DFT results

SnGeO2F4(010) slab (P2_1/c, no. 14)
functional: r2SCAN+rVV10
semi-local DFT electron affinity (EA): 7.35 eV
ionisation energy I at the semilocal level: 10.19 eV

I-copper tungsten sulfide(001) slab (I-42m, no. 121)
functional: r2SCAN+rVV10
semi-local DFT electron affinity (EA): 4.26 eV
ionisation energy I at the semilocal level: 5.81 eV

BaIn2SiSe2S4(110) slab (Fdd2, no. 43)
functional: r2SCAN+rVV10
remark: a learned potential puts a cut that couldn't be used 0.06 J/m² lower
semi-local DFT electron affinity (EA): 3.62 eV
ionisation energy I at the semilocal level: 6.56 eV

Sc2TiO5(10-1) slab (C2/c, no. 15)
functional: r2SCAN
remark: about 0.9 eV more on a face of like energy
semi-local DFT electron affinity (EA): 3.33 eV
ionisation energy I at the semilocal level: 6.76 eV

BiSb3Te6 (R-3m), (0001) surface
functional: r2SCAN+rVV10
semi-local DFT electron affinity (EA): 4.42 eV
ionisation energy I at the semilocal level: 4.84 eV

MgC2 (magnesium acetylide) (P4_2/mnm, no. 136), (001) surface plane
functional: r2SCAN+rVV10
remark: the crystal distorts in a learned potential
semi-local DFT electron affinity (EA): 3.80 eV
ionisation energy I at the semilocal level: 6.63 eV

Sr4YBi2AlO12 (P21/c), (101) surface
functional: r2SCAN+rVV10
semi-local DFT electron affinity (EA): 2.83 eV
ionisation energy I at the semilocal level: 5.02 eV

NaLiAc2O2Te2(001) slab (P4/nmm, no. 129)
functional: r2SCAN+rVV10
semi-local DFT electron affinity (EA): 1.12 eV
ionisation energy I at the semilocal level: 3.78 eV

AlSi7C7N(010) slab (Pmn2_1, no. 31)
functional: r2SCAN+rVV10
remark: from the mean of two faces 0.3 eV apart; about 0.3 eV less on a face of like energy
semi-local DFT electron affinity (EA): 3.00 eV
ionisation energy I at the semilocal level: 5.72 eV

K2LaTh5O11N (P21/m), (102) surface
functional: r2SCAN
remark: a learned potential puts a cut that couldn't be used 0.11 J/m² lower
semi-local DFT electron affinity (EA): 0.99 eV
ionisation energy I at the semilocal level: 4.22 eV

GaSe (gallium selenide) (P-6m2, no. 187), (0001) surface plane
functional: r2SCAN+rVV10
semi-local DFT electron affinity (EA): 4.09 eV
ionisation energy I at the semilocal level: 5.29 eV
experiment: GaSe (P-6m2): ionisation energy 5.4 eV (ultraviolet photoemission in ultrahigh vacuum); GaSe (phase not stated): electron affinity 3.35 eV

CdZn7P16 (Pc), (010) surface
functional: r2SCAN+rVV10
semi-local DFT electron affinity (EA): 3.18 eV
ionisation energy I at the semilocal level: 4.66 eV

KNa2BiO4(110) slab (C2/m, no. 12)
functional: r2SCAN+rVV10
semi-local DFT electron affinity (EA): 3.05 eV
ionisation energy I at the semilocal level: 4.47 eV

AgHg2BS4(100) slab (Pmn2_1, no. 31)
functional: r2SCAN+rVV10
remark: edges about 0.4 eV higher on a face of like energy
semi-local DFT electron affinity (EA): 4.94 eV
ionisation energy I at the semilocal level: 5.96 eV

N2H8ThW6S20Br8Cl6(001) slab (P-1, no. 2)
functional: r2SCAN+rVV10
semi-local DFT electron affinity (EA): 2.54 eV
ionisation energy I at the semilocal level: 4.86 eV

BiScSnO6(10-10) slab (P321, no. 150)
functional: r2SCAN+rVV10
remark: about 0.5 eV less on a face of like energy
semi-local DFT electron affinity (EA): 6.21 eV
ionisation energy I at the semilocal level: 7.99 eV

MnCrHfO7(0001) slab (P-31c, no. 163)
functional: r2SCAN+U+rVV10
semi-local DFT electron affinity (EA): 6.57 eV
ionisation energy I at the semilocal level: 9.16 eV

HfZr3O8 (P-1), (112) surface
functional: r2SCAN
semi-local DFT electron affinity (EA): 2.92 eV
ionisation energy I at the semilocal level: 7.15 eV

SmP3O9 (samarium metaphosphate) (C222_1, no. 20), (110) surface plane
functional: r2SCAN+rVV10
remark: 4f levels left out
semi-local DFT electron affinity (EA): 0.74 eV
ionisation energy I at the semilocal level: 7.02 eV

Ga2Al2Ge4TeSe3(0001) slab (R3m, no. 160)
functional: r2SCAN+rVV10
remark: from the mean of two unlike faces
semi-local DFT electron affinity (EA): 3.97 eV
ionisation energy I at the semilocal level: 4.54 eV

KNaAl2Te2S2(110) slab (P42_12, no. 90)
functional: r2SCAN+rVV10
remark: the crystal distorts in a learned potential
semi-local DFT electron affinity (EA): 1.16 eV
ionisation energy I at the semilocal level: 3.73 eV

Ag2MnSiSe4(010) slab (Pmn2_1, no. 31)
functional: r2SCAN+rVV10
semi-local DFT electron affinity (EA): 4.09 eV
ionisation energy I at the semilocal level: 5.50 eV

ZrTiFeNiSb2(11-20) slab (R3m, no. 160)
functional: r2SCAN+rVV10
semi-local DFT electron affinity (EA): 3.19 eV
ionisation energy I at the semilocal level: 4.25 eV

CsSi3BP4(001) slab (P1, no. 1)
functional: r2SCAN+rVV10
semi-local DFT electron affinity (EA): -0.11 eV
ionisation energy I at the semilocal level: 1.51 eV